- MoNi4 (I4/m): PBE D_calc 9.39 g/cm³, formation energy with respect to competing phases -7 meV/atom, cohesive energy of the solid 5.16 eV atom⁻¹, N(E_F) 1.16 per eV per atom
- GaCuBr4 (P-42c): HSEsol calculated minimum direct band gap 3.38 eV, D_calc 4.32 g/cm³, formation energy with respect to competing phases -42 meV/atom
- delafossite CuAlO2 (R-3m): r2SCAN+U atomic volume 9.9 Å^3/atom; vs lab value: volume 10.04 Å³/atom (diffraction)
- MnFeNi2 (Fm-3m): r2SCAN atomic volume 12.0 Å^3/atom
- BaAg2TlTe4 (I4mm): r2SCAN+rVV10 formation enthalpy -0.66 eV atom⁻¹
- SrBe2P2O8 (P-3): G0W0 with the Bethe-Salpeter equation (from r2SCAN) (remark: estimated for the indirect exciton, with the direct one at 8.75 eV) calculated G0W0+BSE optical gap 8.52 eV
- CdCeF6 (P4_2/m): HSE06 calculated bandgap energy 4.45 eV
- OsCrSr2O6 (P4/mbm): r2SCAN+U calculated bandgap energy 0.00 eV